First-principles data

Calculations on Ge_P (site 3 of 4) in InAl6P4As3 (R3m, No. 160) (1 in 12) with HSE06 hybrid DFT yield a calculated largest gap near E_F of 1.761 eV and a calculated E_gap (HOMO-LUMO) of 0.000 eV.
Calculations on Zr_Ti (site 1 of 2) in hexagonal BTO (P63/mmc, No. 194) (1 in 6) with optB86b-vdW yield a calculated largest gap near E_F of 1.966 eV and a calculated E_gap (HOMO-LUMO) of 1.966 eV. Experimentally, undoped BaTiO3 (tetragonal, P4mm) has a band gap of 3.2 eV (approximate).
With optB88-vdW, we obtain for a neutral Pb vacancy (next to 1 S and 5 Se) in Pb7S2Se3Te2 (P-1) (28-atom cell) a calculated largest gap near E_F of 0.701 eV and a calculated E_gap (HOMO-LUMO) of 0.000 eV.
Calculations on neutral Se_Te (site 1 of 3) in ordered PbSe0.25Te0.75 (Pm, No. 6) (32-atom cell) with HSE06 hybrid DFT (remark: doubtful) yield a calculated largest gap near E_F of 0.559 eV and a calculated E_gap (HOMO-LUMO) of 0.559 eV.
Calculations on Cu3Ga3Se2Te4 (C2, No. 5) with HSE06 hybrid DFT yield a calculated largest gap near E_F of 1.270 eV and a calculated E_gap (HOMO-LUMO) of 1.270 eV.
Calculations on CaLa2ThN4 (I4/mmm, No. 139) with HSE06 hybrid DFT yield a calculated largest gap near E_F of 1.128 eV and a calculated E_gap (HOMO-LUMO) of 1.128 eV.
Calculations on Li substituting for In in In2Si2O7 (C2/m) (1 in 6) with DD-r²SCANH yield a calculated largest gap near E_F of 3.574 eV, a calculated E_gap (HOMO-LUMO) of 1.636 eV, a total spin magnetic moment of the cell of 2 μ_B and a maximum atom-resolved spin moment of 0.664 μ_B.
Calculations on Mn_Ag (site 1 of 2) in BeAg2SiSe4 (I-4, No. 82) (10% Mn) with r²SCANh (remark: doubtful: the moment doesn't fit the electron count, so bands are partly filled on this k-mesh) yield a calculated largest gap near E_F of 2.212 eV, a calculated E_gap (HOMO-LUMO) of 0.000 eV, a total spin magnetic moment of the cell of 4.25 μ_B and a maximum atom-resolved spin moment of 4.148 μ_B.
Calculations on neutral Va_K in KTlTeSe4 (Cm, No. 8) (28-atom cell) with r2SCAN meta-GGA yield a calculated largest gap near E_F of 0.900 eV and a calculated E_gap (HOMO-LUMO) of 0.000 eV.
Calculations on Mn substituting for Cu in delafossite CuInO2 (R-3m) (1 in 7) with r2SCAN meta-GGA (remark: doubtful: the moment doesn't fit the electron count, so bands are partly filled on this k-mesh) yield a calculated largest gap near E_F of 0.577 eV and a calculated E_gap (HOMO-LUMO) of 0.000 eV.
With DD-RSH-CAM, we obtain for RbP2H3O6 (P-1, No. 2) a calculated largest gap near E_F of 9.999 eV and a calculated E_gap (HOMO-LUMO) of 9.999 eV.
With HSE06 hybrid DFT, we obtain for KICl2 (potassium dichloroiodate(I)) (R-3m, No. 166) a calculated largest gap near E_F of 3.147 eV and a calculated E_gap (HOMO-LUMO) of 3.147 eV.
Calculations on As substituting for O in geikielite (MgTiO3) (R-3) (1 in 24) with DFT-LDA (remark: doubtful) yield a calculated largest gap near E_F of 1.034 eV. Experiment gives undoped MgTiO3 (geikielite, R-3) a band gap of 3.7 eV.
Calculations on In2AlP2As (Cm, No. 8) with evGW@r²SCAN yield a calculated largest gap near E_F of 1.722 eV and a calculated E_gap (HOMO-LUMO) of 1.722 eV.
With DFT-LDA, we obtain for Sn_Sc (site 3 of 4) in YSc4AlN6 (P3m1, No. 156) (25% Sn) a calculated largest gap near E_F of 0.563 eV and a calculated E_gap (HOMO-LUMO) of 0.000 eV.
With GW (G0W0 from r²SCAN), we obtain for LiMgFeO3 (C2, No. 5) a calculated largest gap near E_F of 3.433 eV and a calculated E_gap (HOMO-LUMO) of 3.433 eV.
Calculations on Rh_Bi (site 2 of 2) in SrBi2O4 (C2/m, No. 12) (1 in 8) with EV93 (remark: doubtful) yield a calculated largest gap near E_F of 0.762 eV.
With HSE06 hybrid DFT, we obtain for CuCNS (P63mc) a calculated largest gap near E_F of 3.102 eV and a calculated E_gap (HOMO-LUMO) of 3.102 eV. In experiments on CuCNS (P63mc), the band gap is 3.6 eV.
With SCAN, we obtain for neutral Va_Sb in ordered LiBaP0.5Sb0.5 (P-6m2, No. 187) (24-atom cell) a calculated largest gap near E_F of 0.634 eV and a calculated E_gap (HOMO-LUMO) of 0.000 eV.
With DFT (PBEsol), we obtain for Sb_As in RuAsTe (P-1, No. 2) (1 in 12) a calculated largest gap near E_F of 0.846 eV and a calculated E_gap (HOMO-LUMO) of 0.846 eV.
Calculations on neutral Va_Sc in Y2Sc2In3N7 (C2/m, No. 12) (42-atom cell) with r²SCAN+rVV10 (remark: doubtful: the moment doesn't fit the electron count, so bands are partly filled on this k-mesh) yield a calculated largest gap near E_F of 1.440 eV and a calculated E_gap (HOMO-LUMO) of 0.000 eV.
With B3PW91, we obtain for a neutral Cu interstitial in Cs3PdH5 (P4/mbm) (36-atom cell) a calculated largest gap near E_F of 2.302 eV, a total spin magnetic moment of the cell of 1 μ_B and a maximum atom-resolved spin moment of 0.203 μ_B.
With r2SCAN meta-GGA, we obtain for Ga substituting for Mo in scheelite-type SrMoO4 (I41/a) (1 in 4) a calculated largest gap near E_F of 2.698 eV and a calculated E_gap (HOMO-LUMO) of 0.098 eV.
Calculations on Pb substituting for In in NaMg2InSe4 (I-42m) (1 in 5) with HSE06 hybrid DFT yield a calculated largest gap near E_F of 1.171 eV, a calculated E_gap (HOMO-LUMO) of 0.707 eV, a total spin magnetic moment of the cell of 1 μ_B and a maximum atom-resolved spin moment of 0.149 μ_B.